Computed values

With MS-B86bl, we obtain for TaNbCo3Al3 (P4mm) (+1% biaxial strain in the (001) plane) a volume of 13.9 Å^3/atom. With SevenNet-l3i5 (machine-learned potential), we obtain for Cs2MoBr5I (I4mm) a volume of 39.3 Å^3/atom. Calculations on cubic Be3HgS4 (P-43m, cubic) with r2SCAN yield a volume of 17.1 Å^3/atom. With MACE-MPA-0 (machine-learned potential), we obtain for monoclinic Rb2Al2Se3S (Pm, monoclinic) a volume of 34.5 Å^3/atom. With r2SCAN, we obtain for rhombohedral TlSbTe2 (R-3m, rhombohedral) (at a pressure of 1.5 GPa) a volume of 32.8 Å^3/atom. In experiments on TlSbTe2 (R-3m) at ambient pressure, the volume is 32.93 Å³/atom (diffraction). Calculations on tetragonal Sr4PBiS (I4mm, tetragonal) (at a pressure of 1 GPa) with PET-OMAD-S+D3(BJ) (machine-learned potential) yield a volume of 31.8 Å^3/atom. Calculations on PdAu (R-3m) (-3% biaxial strain in the (11-20) plane) with PET-OMAD-S (machine-learned potential) yield a volume of 15.4 Å^3/atom. Calculations on monoclinic KRb2Ag3O6 (C2/m, monoclinic) (C2/m chemical order, 33% hetero-pairs) with HSE06 yield a volume of 17.2 Å^3/atom. Calculations on tetragonal Y4SnN5 (I4/m, tetragonal) with PET-MAD-S 1.6 (machine-learned potential) yield a volume of 14.6 Å^3/atom. With rev-vdW-DF2, we obtain for BaTiP2 (R-3m) a volume of 22.9 Å^3/atom. With PET-OMat-S (machine-learned potential), we obtain for trigonal Al2Ga2P3As (P3m1, trigonal) a volume of 21.5 Å^3/atom. With OFR2, we obtain for Rb5CuO2Te (P4/mmm) a volume of 31.8 Å^3/atom. Calculations on monoclinic AgAuSnO2 (C2/c, monoclinic) with HSE06 yield a volume of 17.2 Å^3/atom. Calculations on tetragonal CuAl2PTe2 (I-4m2, tetragonal) with LDA yield a volume of 24.1 Å^3/atom. With r2SCAN, we obtain for Nb2MoAl (Fm-3m) a volume of 16.8 Å^3/atom. Calculations on tetragonal TaNbW4Mo2 (P-4m2, tetragonal) with r2SCAN yield a volume of 16.3 Å^3/atom. With PBEsol, we obtain for cubic CaMnF6 (Fm-3m, cubic) a volume of 16.5 Å^3/atom. With HSE06, we obtain for Lu5Ru4In (P4/mmm) a volume of 19.8 Å^3/atom. Calculations on triclinic C16H10HgN4O2 (P-1, triclinic) (at a pressure of 2 GPa) with rVV10 yield a volume of 9.4 Å^3/atom. Experimentally, C16H10HgN4O2 (P-1) at ambient pressure has a volume of 10.44 Å³/atom (85 K, diffraction). Calculations on monoclinic C20H14N2S6 (P21/c, monoclinic) (at a pressure of 4.5 GPa) with PET-MAD-S 1.6+D3(BJ) (machine-learned potential) yield a volume of 9.7 Å^3/atom. Measurements on C20H14N2S6 (P21/c) at ambient pressure find a volume of 12.11 Å³/atom (271 K, diffraction). With MACE-MPA-0 (machine-learned potential), we obtain for Ti2CrPt9 (P4/mmm) (-1% biaxial strain in the (110) plane) a volume of 15.2 Å^3/atom. With PBEsol, we obtain for rhombohedral LiN3 (R-3m, rhombohedral) a volume of 10.9 Å^3/atom. With PBEsol, we obtain for trigonal Cs2NaMnH6 (P-3m1, trigonal) (+3% equibiaxial strain in (0001)) a volume of 19.7 Å^3/atom. With r2SCAN+rVV10, we obtain for monoclinic Zr2VCo2Cu (P21/m, monoclinic) a volume of 14.4 Å^3/atom. Calculations on trigonal CdHgSSe (P3m1, trigonal) (-2.4% equibiaxial strain in (0001)) with MACE-MPA-0 (machine-learned potential) yield a volume of 27.8 Å^3/atom. Calculations on orthorhombic CaNi2O3 (Immm, orthorhombic) with PBEsol yield a volume of 10.3 Å^3/atom. With r2SCAN, we obtain for InSiO3 (P-31m) a volume of 13.5 Å^3/atom. With HSE06, we obtain for orthorhombic Li2O (Pnma, orthorhombic) (at a pressure of 12 GPa) a volume of 6.7 Å^3/atom. In the lab, Li2O (Fm-3m) at ambient pressure shows a volume of 8.22 Å³/atom (diffraction). Calculations on hexagonal BaAuP (P-6m2, hexagonal) with r2SCAN yield a volume of 25.7 Å^3/atom. With EAM (force field), we obtain for B33 CuZr (remark: doubtful: it relaxed to a cell whose proportions differ from the given one's by over 8%) a volume of 18.2 Å^3/atom. With r2SCAN, we obtain for rhombohedral InBiS2 (R-3m, rhombohedral) a volume of 25.8 Å^3/atom. Calculations on tetragonal Sr3MnFeO7 (I4mm, tetragonal) with r2SCAN yield a volume of 12.2 Å^3/atom.